Q: What does PET-MAD-S 1.6 (machine-learned potential) give for Ba2AlGaSn2H2 in P3m1 (1 + 1 superlattice)?
A: The E_form is -0.62 eV per atom.

Q: What does PET-OMAD-S (machine-learned potential) give for CuAl₄ intermetallic in C2/m, no. 12?
A: The E_form is -0.03 eV per atom.

Task: estimate the DFT (PBEsol) result for CsCl-type RhGa.
Answer: E_form -0.70 eV per atom
Measurements on RhGa (Pm-3m) find a formation enthalpy of -146.4 kJ/mol (powder, high-temperature direct synthesis calorimetry).

Task: estimate the DFT (PBEsol) result for Nb2Pd3Pt3 in Pmmm (1 + 1 superlattice).
Answer: E_form -0.59 eV per atom